Simulation summary

r2SCAN gives BaO5Si2 (P2_1/c) an average volume per atom of 14.6 A^3/atom. Measurements on BaO5Si2 (Pnma) find a volume of 15.05 Å³/atom (diffraction).